Calculated properties

Crystal; Space group; System; Method; Remark; Result; expt.
Bi4SbAs3; R3m; -; PET-OMAD-S (machine-learned potential); -; "elastic constant C44 25.32 GPa; highest zone-centre vibration of the computed cell 146.7 cm⁻¹; energy of mixing from BiSb and BiAs in the R3m structure 17.77 meV/atom"; -
chalcopyrite AgGaS2; I-42d; (110) surface, 4.1 Å film; r2SCAN; -; ionization energy 6.5 eV; -
Si₂P₂O; Cmc2₁, no. 36; (010) facet, 6.4 Å film; PBE; -; computed band gap 1.0 eV; -
Al₄PAs₂Sb; R3m, no. 160; Si replacing Sb (Si(Sb)), 1 in 4; mBJ; doubtful: the moment doesn't fit the electron count, so bands are partly filled on this k-mesh; "net spin moment of the cell 0.555 μB; largest spin moment on one atom 0.059 μB"; -
MoRe; R3̄m, no. 166; -; PBE; -; density of states within about 0.4 eV of the Fermi level 0.962 states/eV per atom; -
TiPtSi2; Pmn21; (100) surface, 7.1 Å film; PBE; -; work function 3.8 eV; -
Ti₂Cu; I4/mmm, no. 139; -; PBEsol; -; "density of states within about 0.2 eV of the Fermi level 0.592 states/eV per atom; mean Fermi velocity 3.296 10⁵ m/s"; -
MgV₂O₆; Amm2, no. 38; -; PBE+U; doubtful; hole mass (harmonic mean over directions) 2.485 m_e; -
NiWO4; P2/c; (001) surface, 7.4 Å film; PBEsol; -; ionization energy 6.3 eV; -
MoPt2-type VPt₂; Immm, no. 71; (110) facet, 8.9 Å film; PBE; -; work function 5.1 eV; -
Al₅In₃P₄As₄; P1, no. 1; -; SCAN; -; electron effective mass 0.35 electron masses; -
B2 NiAl; -; (110) facet, 16.2 Å film; LDA; -; surface energy 1.9 J/m²; -
Fe₂Ni₂AsP; R3̄m, no. 166; (112̄0) facet, 7.4 Å film; PW91; -; magnetic moment 0.5 μB per atom; -
GeBi₃SbTe₇; P3m1, no. 156; -; rev-vdW-DF2; -; "computed widest gap near the Fermi level 0.297 eV; computed gap between filled and empty levels 0.297 eV"; -
InGa2P3; Cmc21; (110) surface, 7.8 Å film; HSE06@PBE; -; computed smallest direct gap 2.546 eV; -
AgCuSn; -; slab cut parallel to the (001) plane, about 13 Å thick; r²SCAN+D3(BJ); -; work function 4.4 eV; -
TiSiO₄; Cmmm, no. 65; Ta replacing Ti (Ta(Ti)), 1 in 4; r²SCAN+rVV10; -; "computed widest gap near the Fermi level 1.539 eV; computed gap between filled and empty levels 0.000 eV"; -
Ga2PAs; Pmn21; Si substituting for P, 1 in 8; r2SCAN; -; "lattice constant a 3.936 Å; lattice constant b 7.872 Å; lattice constant c 5.565 Å; mean distance from the doped site to its 4 nearest neighbours 2.376 Å; change in volume per atom 0.494 %"; -
ordered In₀.₅Ga₀.₅N; P3m1, no. 156; (112̄0) facet, 8.4 Å film; LDA; -; computed smallest direct gap 0.726 eV; In0.5Ga0.5N (alloy, wurtzite, P63mc): band gap = 1.75 eV (film, 295 K, optical absorption)
SrAg₄Sb₂; R3̄m, no. 166; (101̄0) facet, 5.4 Å film; r2SCAN; -; "mean distance to the nearest neighbour 2.827 Å; distance between the film's outermost nuclei 6.107 Å; shortest distance between two atoms 2.644 Å"; -
ordered Mo₀.₂₅W₀.₇₅Te₂; -; freestanding sheet; PET-OMat-S (machine-learned potential); -; formation energy -0.1 eV per atom; -
Mo₃CrN₄; P6̄m2, no. 187; -; MACE-MPA-0 (machine-learned potential); -; formation energy -0.4 eV per atom; -
Ge3Si2C; Cm; neutral Ge-on-Si antisite (next to 2 C), 36-atom cell; GFN1-xTB (tight binding); -; density of states within about 0.4 eV of the Fermi level 0.088 states/eV per atom; -
rock-salt BaTe; Fm3̄m, no. 225; (110) facet, 9.8 Å film; HSE06; -; electron affinity 2.2 eV; BaTe (cubic, Fm-3m): electron affinity = 1.43 eV (298 K)